First-principles data

Compound & Symmetry & System & Theory & Remark & Result & expt. \\
\hline
α-Sn & - & - & vdW-DF2 & the same as without the splitting, since it has no polar mode & ω_max(Γ) with LO-TO splitting 153 1/cm & zone-centre LO phonon 197 cm⁻¹ (α, 300 K) \\
hexagonal TbInO3 & P6_3cm & - & LDA & - & a-axis length 6.234 angstrom; cell length c 12.127 angstrom & a = 6.309, c = 12.307 Å (273 K, diffraction) \\
YAu2 & I4/mmm & - & r2SCANh & - & atomic volume 20.8 Å³ per atom & - \\
CaAlSiN3 & Cc & - & revPBE & - & a-axis length 9.966 angstrom; b 5.722 angstrom; cell length c 5.101 angstrom; ∠(a, c) 90.07 degrees & - \\
CdSnP2 chalcopyrite & - & lattice parameters and atomic positions from r2SCAN+rVV10 & DD-RSH-CAM with spin-orbit coupling & - & calculated energy gap 1.21 eV & band gap 1.14 eV \\
pyrite-type OsS2 & Pa-3 & - & r2SCAN+rVV10 & - & atomic volume 14.8 Å³ per atom & volume 14.79 Å³/atom (diffraction) \\
LaOs2 & P6_3/mmc & - & BLYP & - & atomic volume 20.4 Å³ per atom & LaOs2 (Fd-3m): volume 19.29 Å³/atom (diffraction) \\
Be2SiO4 & R-3 & - & PBE0 & - & ΔEf -2.90 eV atom⁻¹ & formation enthalpy -2117 kJ/mol, or -3.134 eV/atom (298 K) \\
YCd4O(BO3)3 & Cm & on the r2SCAN structure & DD-r2SCANH with spin-orbit coupling & - & calculated energy gap 5.11 eV & - \\
KAg2SbS3 & P-1 & single point on the r2SCAN geometry & PBE0 & - & calculated energy gap 3.28 eV & - \\
IrSn2 & Fm-3m & - & AM05 & - & a-axis length 6.336 angstrom & a = 6.34 Å (cF12) \\
LaPdBi & F-43m & - & r2SCANh & - & a-axis length 6.913 angstrom & a = 6.82 Å \\
3R-AgGaO2 & - & - & r2SCAN & - & atomic volume 12.0 Å³ per atom & AgGaO2 (Pna21): volume 13.59 Å³/atom (293 K, diffraction) \\
NbBr5 & P-1 & - & LDA & - & ΔEf -0.84 eV atom⁻¹ & NbBr5 (phase not stated): formation enthalpy -556.4 kJ/mol (298 K) \\
Cs2AgSbCl6 double perovskite & - & - & MS2 & - & calculated energy gap 1.52 eV & - \\
GdRh2Si2 & I4/mmm & - & HSEsol & - & Gd spin moment 7.13 μ_B & - \\
Ca4LaO(BO3)3 & Cm & - & PBE & - & bulk elastic modulus 92 GPa & - \\
K3Cu3Th2S7 & Cmcm & - & r2SCAN & - & ΔEf -1.54 eV atom⁻¹ & - \\
AsSeI & P2_1/c & - & HSEsol & - & atomic volume 30.1 Å³ per atom & volume 30.09 Å³/atom (diffraction) \\
K2EuGeSe5 & P21/c & - & HSE06 & - & ΔEf -1.14 eV atom⁻¹ & - \\
Co2TiSi & Fm-3m & - & revPBE+D3 & - & magnetization M 0.50 μB per atom & saturation moment per atom 0.49 μB (L2_1) \\
K2CuGa3Se6 & C2/c & - & HSEsol & - & ΔEf -0.95 eV atom⁻¹ & - \\
mohite (Cu2SnS3) & - & - & rev-vdW-DF2 & without LO-TO splitting & highest-frequency Γ mode without LO–TO splitting 335 1/cm & - \\
RuGa2 & Fddd & - & r2SCAN & - & binding energy per atom relative to free atoms 4.43 eV atom⁻¹ & - \\